{"formula": "tetragonal intermetallic Ti3NbPd2", "sg": "P4/mmm", "xc": "HSEsol", "calculated band gap Eg [eV]": 0.0}
{"formula": "hexagonal Y2CS", "sg": "P6_3/mmc", "xc": "PET-MAD-S 1.6 (machine-learned potential)", "cell volume per atom [Å³/atom]": 19}
{"formula": "rhombohedral Ba2STe", "sg": "R3m", "xc": "DFT-r2SCAN", "lowest optical phonon frequency at Γ (imaginary shown as negative) [cm^-1]": 67.26, "direction-averaged lattice contribution to the thermal conductivity at room temperature [W/(m·K)]": 2.525, "κph(300 K) perpendicular to the c axis [W/(m·K)]": 2.513, "c-axis lattice thermal conductivity at room temperature [W/(m·K)]": 2.550, "isotopically pure lattice thermal conductivity κ_pure at room temperature, averaged over x, y and z [W/(m·K)]": 2.547}
{"formula": "orthorhombic YAlO3 (yttrium orthoaluminate)", "sg": "Imma", "xc": "PET-MAD-S 1.6 (machine-learned potential)", "cell volume per atom [Å³/atom]": 10, "experiment": "YAlO3 (P63/mmc): volume = 12.34 Å³/atom (diffraction)"}
{"formula": "rhombohedral Sc2NS", "sg": "R-3m", "xc": "DFT-r2SCAN", "cell volume per atom [Å³/atom]": 14}
{"formula": "monoclinic Pb4Se2STe", "sg": "Cm", "xc": "DFT-PBEsol", "shear modulus (VRH average) [GPa]": 29.02, "VRH Young's modulus [GPa]": 73.41, "max. Γ phonon freq. (computed cell) [cm^-1]": 172.5, "enthalpy of mixing ΔH_mix from the C2/m end members Pb4S3Te and Pb4Se3Te [meV atom⁻¹]": 0.475, "VRH Poisson's ratio": 0.265, "vL (polycrystal) [km s⁻¹]": 3.317}
{"formula": "tetragonal cesium lithium iodide (CsLiI2)", "sg": "P4/nmm", "case": "ε_[001] = +3%, uniaxial", "xc": "GW (G₀W₀@r2SCAN)", "calculated smallest valence-to-conduction band gap at the same k-point [eV]": 5.994}
{"formula": "orthorhombic intermetallic MgScZnGa", "sg": "Pmmm", "xc": "DFT-r2SCAN", "lowest optical phonon frequency at Γ (imaginary shown as negative) [cm^-1]": 76.59}